| Compound | Space group | System | Method | Calculated band gap [eV] | experiment |
|---|---|---|---|---|---|
| monoclinic LuScTa₂O₈ | P2 | (001) in-plane biaxial strain of -0.75% | r2SCANh | 5.60 | - |
| trigonal CoNi₂ | P-3m1 | +2.25% shear deformation between [1-100] and [0001] | r²SCAN | 0.00 | - |
| monoclinic Na₂CrFeF₆ | C2/m | - | r²SCAN | 0.00 | - |
| orthorhombic Hf₂CAl | Imm2 | - | PBEsol | 0.00 | - |
| alpha-Si3N4 | P31c | +3% biaxial strain in the (0001) plane, other dimensions held | PBE+D4 | 4.07 | unstrained Si3N4 (P31c): optical gap = 5.6 eV (powder, diffuse reflectance edge) |
| Ti3InN4 | Pm-3m | - | PBEsol | 0.00 | - |
| aphthitalite (K₃NaS₂O₈) | - | (10-10) in-plane biaxial strain of +1.2% | PBE0@PBE | 8.09 | - |
| orthorhombic Al₃B₅N₈ | Pmm2 | at 1 gigapascals | HSE06@PBE | 4.20 | - |
| orthorhombic LiAgS₂ | Pnnm | +1.5% uniaxial deformation along [001] | LDA | 0.24 | - |
| SnSiO4 | P21/c | at 2 GPa | HSE06@PBE | 4.07 | - |
| orthorhombic InAlO₃ | Imma | (010) plane strained biaxially by +2%, remaining dimensions unchanged | HSE06@PBE | 2.91 | - |
| cubic KNbO₃ (potassium metaniobate) | Pm-3m | - | GW (G₀W₀@PBEsol) | 2.59 | - |
| Y2Si2O7 | C2/m | on the lattice of Sc2Si2O7 | revTPSS | 5.38 | - |
| triclinic TaNbO₅ | P1 | - | PBEsol | 2.74 | - |
| NaOH | R3m | - | GW (G₀W₀@PBEsol) | 6.39 | - |
| Y2PdInSi4 | P4/mmm | - | LAK | 0.00 | - |